Calculated properties

With PBEsol, we obtain for CoPt2Ni8 [C2/m] (-1% biaxial strain in the (010) plane) a DOS near EF (about ±0.4 eV) of 1.377 states/eV per atom, a near-EF spin polarization of -56.59 %, a maximum site-projected spin moment of 1.880 μB, a strain energy per atom of 2.003 meV/atom and an average in-plane stress (tensile positive) of -2.937 GPa.
Calculations on ordered Ba0.5Sr0.5AuSH [P4mm, #99] with PET-MAD-S 1.6 (machine-learned potential) yield a wavenumber of the lowest-lying optical phonon at the Brillouin zone centre (negative if imaginary) of -83.82 1/cm.
Calculations on Mg2CdS2Te [Cmc2_1, #36] ((001) plane strained biaxially by +1.5%) with HSE06 yield an average volume per atom of 27.0 Å³/atom.
Calculations on Cu3CS4 [I-42m, #121] with r2SCAN-L (remark: doubtful: the average over energy may be far from the value at the Fermi level itself, and can even change the other way) yield a DOS near EF (about ±0.2 eV) of 0.650 states/eV per atom.
Calculations on niobium molybdenum telluride (NbMoTe4) [P-3m1, #164] (under biaxial strain of +2% in the (0001) plane, other dimensions fixed) with rev-vdW-DF2 yield a calculated E_gap of 0.00 eV.
With PET-OMat-S (machine-learned potential), we obtain for intermetallic CrPt [Pmma, #51] (at the lattice parameters of VPt) a compression modulus of 65 GPa.
With PBEsol, we obtain for NiAs-type MoN [P6_3/mmc, #194] a DOS near EF (about ±0.2 eV) of 0.459 states/eV per atom and a mean Fermi velocity ⟨vF⟩ of 7.038 10⁵ m/s.
With HSE06, we obtain for stillwellite-type SrBPO5 [P3_221, #154] a calculated lowest direct band-gap energy E_dir of 7.464 eV and a median optical transition energy of 15.29 eV.
With r2SCAN, we obtain for intermetallic Hf3Ru4Zn [R-3m, #166] ((0001) plane strained biaxially by +3%) an average volume per atom of 16.5 Å³/atom.
With TASK, we obtain for YTaN2O [P4mm] (at 2.5 GPa) an electron band mass of 0.26 m_e.
With PBEsol, we obtain for intermetallic Hf2CoAl3 [P6_3/mmc, #194] a compression modulus of 140 GPa.
With PET-OMAD-S (machine-learned potential), we obtain for gold silver indium antimonide (Au3AgIn3Sb2) [C222, #21] a highest zone-center phonon frequency of the computed cell of 160.8 1/cm and a relative energy vs. I-4m2 ordering of -2.010 meV/atom.
In the lab, HfSi2 (Cmcm) shows a volume of 16.23 Å³/atom (diffraction). With PET-OMAD-S (machine-learned potential), we obtain for HfSi2 [P6222] an average volume per atom of 15.8 Å³/atom.
Calculations on hafnium tantalum boride (Hf2TaB6) [P6/mmm, #191] with r2SCAN yield a heat of formation of -0.95 eV per atom.
Calculations on YAlCl6 [C2] (+2% biaxial strain in the (001) plane) with HSE06+BSE yield a binding energy of the first direct exciton of 1.411 eV, an energy of the lowest optically active exciton of 4.669 eV and an index of refraction at 589 nm (excitons included) of 1.878.
Calculations on VNb2S3Se3 [P3m1, #156] with r2SCAN+D3(BJ) yield an average volume per atom of 20.0 Å³/atom.
With PBEsol, we obtain for calcium bismuth oxide (Ca4Bi2O) [I4/mmm, #139] ((100) plane strained biaxially by +3%) a calculated E_gap of 0.57 eV.
With PET-OMat-S (machine-learned potential), we obtain for intermetallic ScHfMn4 [P4/mmm, #123] a stiffness matrix element C44 of 60.52 GPa, a Poisson's ratio νH in the Hill approximation of 0.286, a polycrystalline longitudinal sound velocity of 4.947 km/s, a transverse elastic wave velocity in the polycrystal of 2.709 km/s and a Debye temperature from elastic constants of 372.1 K.
With PET-OMAD-S (machine-learned potential), we obtain for Zr3GeP [P-1, #2] a compression modulus of 115 GPa.
Calculations on intermetallic Ta7W [Cmmm, #65] (uniaxially strained by -1% along [100]) with PBEsol yield an average volume per atom of 17.3 Å³/atom.
With HSE06, we obtain for calcium manganese iron oxide (Ca3Mn2FeO9) [P3m1, #156] (at the lattice parameters of Sr3Mn2FeO9) a maximum site-projected spin moment of 3.649 μB.
Calculations on Al2GaN2As [I4mm, #107] with PET-OMAD-S (machine-learned potential) yield a compression modulus of 124 GPa.
Calculations on Sr2ScCuO6 [Fm-3m] with r2SCAN yield a DOS near EF (about ±0.2 eV) of 0.430 states/eV per atom.
With r2SCAN, we obtain for Al3Sb2As [Cmcm, #63] (uniaxially strained by +2.4% along [001]) an average volume per atom of 21.9 Å³/atom.
Calculations on TiBi [P63/mmc] (started as NiAs type) with RPA@r2SCAN yield a heat of formation of -0.24 eV per atom.
Calculations on intermetallic SrMg5 [P6/mmm, #191] with SevenNet-l3i5 (machine-learned potential) yield a Hill shear modulus of 13.61 GPa, a Hill-averaged Young's modulus of 35.35 GPa, a stiffness matrix element C11 of 43.24 GPa, a stiffness matrix element C12 of 21.42 GPa, a stiffness matrix element C13 of 20.34 GPa and a stiffness matrix element C33 of 54.22 GPa.
Calculations on intermetallic NbVPd6 [P-6m2, #187] with HSE06 (remark: doubtful: it includes the strain energy of another functional's geometry) yield a heat of formation of -0.50 eV per atom.
Calculations on FeAsP [P2/m, #10] with PBEsol yield a wavenumber of the lowest-lying optical phonon at the Brillouin zone centre (negative if imaginary) of 152.2 1/cm.
With r2SCAN+D3(BJ), we obtain for C2H12B2N2 [P21/c] a mh* (harmonic average over directions) of 1.951 m_e.
Calculations on potassium ruthenium oxide (KRuO3) [Pm-3m, #221] with r2SCAN yield a heat of formation of -1.35 eV per atom.
Calculations on zirconium niobium tungsten carbide (ZrNb2WC4) [R3m, #160] with r2SCAN yield a lattice constant a of 3.182 Å, a lattice parameter c of 31.17 Å, a crystal density of 9.276 g/cc and an average distance from each atom to its closest neighbor of 2.232 Å.
In experiments on unstrained IrSi (Pnma), the volume is 13.99 Å³/atom (diffraction). With BEEF-vdW, we obtain for iridium silicide (IrSi) [P2_1/c, #14] ((001) plane strained biaxially by -1.2%) an average volume per atom of 13.9 Å³/atom.